According to LDA, Sn4Au4LaSr in #99 (remark: doubtful: the k-mesh, or the interpolation on it, may be too coarse) has a density of states within about 0.2 eV of the Fermi level of 0.384 states/eV per atom. In the lab, unstrained Cr2Se3 (R-3) shows an ordered moment of 2.6 μB (for Cr, 6.5 K, quoted from the magnetic structure study of Adachi et al.). According to r2SCAN, rhombohedral Cr2Se3 in #148 (-1% biaxial strain parallel to (0001)) has a density of states within about 0.2 eV of the Fermi level of 0.078 states/eV per atom, a spin polarisation near the Fermi level of 94.17 % and a largest spin moment on one atom of 3.167 μB. At the PBEsol level, Ga12AuPtSr2 in #139 (+3% (100) biaxial strain, out-of-plane dimension fixed) shows a density of states within about 0.4 eV of the Fermi level of 0.304 states/eV per atom, an energy relative to the unstrained cell of 16.45 meV/atom and a mean in-plane stress, positive in tension of 4.159 GPa. At the LDA level, Sn8TeSe7 in #8 shows a mean electron effective mass of 0.21 electron masses. According to vdW-DF2, CrCdTlBr6 in #149 (remark: doubtful: it includes the strain energy of another functional's geometry) has a formation energy of -1.1 eV per atom. According to PET-OMat-S (machine-learned potential), Ta2CoAl4 in Cm has a lowest optical phonon at the zone centre (negative if imaginary) of 84.79 cm⁻¹. At the r2SCAN level, Sn3InPt4La2 in #115 shows a lattice constant a of 4.601 Å, a lattice constant c of 10.75 Å, a density of 11.15 g/cm³ and a mean distance to the nearest neighbour of 2.811 Å. According to SevenNet-l3i5 (machine-learned potential), AlPrBaO4 in #107 (remark: doubtful: it relaxed to a cell whose proportions differ from the given one's by over 8%) has a bulk modulus of 114 GPa. At the r2SCAN level, KTP-type TiRbPO5 (external pressure of 2.5 GPa) (remark: doubtful) shows a mean electron effective mass of 2.23 electron masses. According to PET-OMat-S (machine-learned potential), BeHg4Se5 in I-4 (+1.6% biaxial strain in the (100) plane, other dimensions held) has an energy relative to the unstrained cell of 4.401 meV/atom and a mean in-plane stress, positive in tension of 1.547 GPa. At the MACE-MPA-0 (machine-learned potential) level, CsRb3Gd4O8 in R-3m shows a shear modulus (Hill average) of 41.26 GPa, a Young's modulus (Hill average) of 104.4 GPa, an elastic constant C11 of 155.2 GPa, an elastic constant C12 of 47.38 GPa, an elastic constant C13 of 32.28 GPa and an elastic constant C33 of 135.5 GPa. At the vdW-DF-cx level, ZnNa4As2 in #166 shows a mean electron effective mass of 0.16 electron masses.